We ran r²SCAN on the (11-1) facet of monoclinic LuMnSn2 intermetallic (P21/m) (remark: on (11−1), with the saddle 0.42 eV below the gas) and found that its dissociative adsorption barrier of gas-phase H2O (r2SCAN) is 0.00 eV.

When CdBeS2 (I-42d) is calculated with r2SCAN+rVV10, the bulk modulus K is 79 GPa.

We ran r2SCAN+rVV10 on orthorhombic Mg2HgCdSe4 (magnesium mercury cadmium selenide) (Pmn21) and found that its heat of formation is -0.96 eV atom⁻¹.

We ran r2SCANh on tetragonal NaZnAs (sodium zinc arsenide) (P4/nmm) and found that its heat of formation is -0.56 eV atom⁻¹.

When Ba2In (Pnma) is calculated with r²SCAN, the mean formation energy of a set of vacancies is 0.78 eV.

When the (11-23) surface of Pd3S2 (R32) is calculated with RPBE, the surface energy γ is 0.39 J m-2.

We ran r²SCAN on the (105) facet of tetragonal W2Al intermetallic (I4/mmm) and found that its WF is 4.36 eV.

When the (041) surface of TaWB (Cmcm) is calculated with r²SCAN, the WF is 5.06 eV.

When rhombohedral Rb3KCdCl6 (rubidium potassium cadmium chloride) (R-3c) is calculated with r2SCAN+rVV10, the volumetric mass density is 3.11 g/cm3, the signed distance to the hull of all other phases (positive above) is -10 meV per atom and the cohesive energy (E_coh) is 3.25 eV atom⁻¹.

When the (110) facet of tetragonal Sm2Ru5Ga9 intermetallic (I4/mmm) is calculated with r²SCAN, the surface energy γ is 1.58 J m-2.

When monoclinic wolframite scandium niobate is calculated with HSE06, the theoretical E_g (direct) is 5.20 eV. Measurements on it find a band gap of 4.8 eV (monoclinic wolframite-type, powder, UV-vis diffuse reflectance).

When the (10-10) facet of hexagonal ScMnSi (scandium manganese silicide) (P-62m) is calculated with r²SCAN, the surface energy γ is 1.83 J m-2.

When the (20-1) surface of V5Te4 (C2/m) is calculated with RPBE (remark: on (20−1), next to V), the activation barrier E_a for dissociating gaseous H2 on the surface, calculated with the RPBE functional is 1.594 eV, the E_TS for H2 dissociation in RPBE is 1.59 eV and the dissociative chemisorption energy of H2 with fragments on neighbouring sites at the RPBE level is 1.32 eV.

We ran r²SCAN on orthorhombic Y2Pt5Ge3 (yttrium platinum germanide) (Ibam) and found that its volumetric mass density is 12.51 g/cm3, its signed distance to the hull of all other phases (positive above) is 37 meV per atom, its cohesive energy (E_coh) is 5.77 eV atom⁻¹ and its electronic DOS g(E_F) is 0.46 per eV per atom.

When Sr16SnGe7O32 (P1) is calculated with r2SCANh, the mean atomic volume is 15.0 Å3/atom.

We ran r²SCAN on B in an interstitial position (B(i)) in rhombohedral MgZr2N (magnesium zirconium nitride) (R-3m) (remark: with one N atom pushed out of its site) and found that its ΔV on adding one B atom is 2.9 Å³.

When the tetragonal Ag2AlBSe4(110) surface (I-4) is calculated with r²SCAN, the surface energy γ is 0.52 J m-2.

We ran r2SCAN+rVV10 on orthorhombic BaCaBi3 intermetallic (Imm2) and found that its magnetization M is 0.00 μB/atom.

We ran r²SCAN on trigonal Ti16C (titanium carbide) (P-3m1) (no spin) and found that its heat of formation is -0.10 eV atom⁻¹.

We ran r2SCAN+rVV10 on hexagonal BeHfTe (beryllium hafnium telluride) (P63/mmc) and found that its modulus of rigidity is 29 GPa and its Young modulus is 72 GPa.

When orthorhombic NiGe (Pnma) is calculated with r2SCAN with the RPA's correction, the average vacancy-set energy with RPA correction is 1.26 eV.

We ran r²SCAN on tetragonal Sc2Mg2Hf intermetallic (I4/mmm) and found that its magnetization M is 0.00 μB/atom.

When the tetragonal ordered Cd0.25Zn0.75Te(103) surface (I-42m) is calculated with r2SCAN+rVV10, the surface energy γ is 0.57 J m-2.

When the (10-12) facet of hexagonal Mn5Ge3 (manganese germanide) (P63/mcm) is calculated with r²SCAN, the NH3 adsorption energy ΔE_ads in the molecular state from r2SCAN is -0.89 eV.